Simulation summary

In2BiSe (space group Fd-3m) was studied in DFT (r2SCAN), where its bulk modulus B_0 equals 51 GPa.

the Zr-Pd-Au-Ga compound Zr2PdAuGa2 (space group P3m1) (P3m1 configuration, 25% heteroatomic pairs) was studied in PET-OMAD-S (machine-learned potential), where its formation energy equals -0.71 eV per atom.

PbSiO4 (space group F-43m) was studied in DFT (r2SCAN), where its lowest Γ-point phonon frequency excluding acoustic modes (imaginary reported as negative) equals -156.6 cm⁻¹.

CdSn2O2I2 (space group C2/m) was studied in r²SCAN+rVV10, where its hole eff. mass (directional harmonic avg.) equals 0.806 m₀, its modulus of rigidity (Hill average) equals 15.00 GPa, its isotropic Young's modulus in the Voigt–Reuss–Hill (VRH) scheme equals 38.04 GPa and its Poisson's ratio (Hill) equals 0.268.

Within DFT (r2SCAN), Rh8Co (space group I4/mmm) (remark: doubtful: the run may have ended in a false, metastable or unconverged electronic or spin state) is found to have an average DOS within approximately ±0.2 eV of the Fermi level of 1.331 states/eV per atom.

HgZnCd4Se5Te (space group Cm) (uniaxially strained by -3% along [001]) was studied in hybrid DFT (HSE06), where its unit cell dimension a equals 16.28 Å, its b lattice parameter equals 4.379 Å, its lattice parameter c equals 10.05 Å, its density equals 5.947 g/cm³, its mean NN distance equals 2.612 Å and its shortest bond length from Hg to its first coordination sphere equals 2.660 Å.

HfGeSn2Se8 (space group P-1) was studied in rev-vdW-DF2 (remark: doubtful: it includes the strain energy of another functional's geometry), where its formation energy equals -0.45 eV per atom.

Within rev-vdW-DF2, Tl2TeS4 (space group C2/m) (remark: without LO-TO splitting) is found to have a highest optical phonon frequency at Γ of 293 cm⁻¹.

Within r²SCAN+rVV10, ordered MoOI0.5Cl3.5 (space group P1) (under biaxial strain of +1.5% in the (100) plane) is found to have a CBM effective mass of 1.57 m₀.

ZnSiPAs (space group Cc) was studied in TASK, where its CBM effective mass equals 0.35 m₀.

Pt2ZnPb2 (space group P-3m1) (on the lattice of Pt2ZnGa2) was studied in DFT (PBEsol), where its average DOS within approximately ±0.2 eV of the Fermi level equals 0.436 states/eV per atom, its single-crystal elastic constant C11 equals 332.3 GPa, its single-crystal elastic constant C12 equals 352.7 GPa, its single-crystal elastic constant C13 equals 289.2 GPa, its single-crystal elastic constant C33 equals 552.9 GPa and its single-crystal elastic constant C44 equals 60.94 GPa.

Within DFT (r2SCAN), the Pd-Ni-Au-In compound PdNi2AuIn6 (space group Pm) is found to have a density of 9.495 g/cm³, a mean NN distance of 2.707 Å, a unit cell dimension a of 5.482 Å, a b lattice parameter of 4.511 Å, a lattice parameter c of 7.848 Å and a ∠(a, c) of the conventional cell of 90.69 degrees.

Within DFT (LDA), C22H18N4O6S2 (space group P21/c) (uniaxially strained by +0.5% along [100]) (remark: doubtful) is found to have a CBM effective mass of 4.81 m₀.

Within DFT (r2SCAN), Cd7ZnS6Se2 (space group P3m1) is found to have a hole eff. mass (directional harmonic avg.) of 0.464 m₀.

In experiments on unstrained SiO2 (P3121), the volume is 12.56 Å³/atom (diffraction). SiO2 (space group P212121) (+1% biaxial strain in the (010) plane) was studied in DFT (r2SCAN), where its volume per atom equals 14.7 Å^3/atom.

In the lab, MgP2O6 (amorphous) shows a density of 2.43 g/cm³ (melt-quenched glass). MgP2O6 (space group C2/m) was studied in DFT (r2SCAN), where its density equals 2.965 g/cm³, its mean NN distance equals 1.573 Å, its unit cell dimension a equals 9.926 Å, its b lattice parameter equals 3.542 Å, its lattice parameter c equals 5.895 Å and its ∠(a, c) of the conventional cell equals 100.0 degrees.

Within hybrid DFT (HSE06), ordered Mg0.75Zn0.25Ge2O5 (space group Pm) is found to have a photon energy at which the absorption coefficient reaches 10 μm⁻¹ of 5.926 eV, a power reflection coefficient at 589 nm of 8.727 %, an index of refraction at 589 nm of 1.839, a 589 nm extinction coefficient of 0.000, an index of refraction at 193 nm of 2.158 and a 193 nm extinction coefficient of 0.250.

TiLa2N2Se2 (space group I4/mmm) was studied in HSE12, where its theoretical lowest direct band-gap energy E_dir equals 1.240 eV.

Within DFT (r2SCAN), CdSr2GeN (space group P21/m) is found to have a shortest bond length from Cd to its first coordination sphere of 2.175 Å and a distance from Cd to its farthest first-shell neighbor of 2.175 Å.

Within BEEF-vdW, calcium palladium oxide (CaPdO3) (space group P63/mmc) is found to have a volume per atom of 13.3 Å^3/atom.

Within DFT (r2SCAN), BiLuC3N6 (space group R3) (under biaxial strain of +2% in the (0001) plane) (remark: doubtful) is found to have a hole eff. mass (directional harmonic avg.) of 1.840 m₀.

Within optB88-vdW, the Co-Pt-Ni compound Co2Pt5Ni3 (space group C2/m) (remark: doubtful: it includes the strain energy of another functional's geometry) is found to have a formation energy of -0.06 eV per atom.

Pu4As3P (space group Pm-3m) was studied in TM, where its formation energy equals -1.24 eV per atom.

Within DFT (PBEsol), GdScO3 (space group P63/mmc) is found to have a formation energy of -3.59 eV per atom.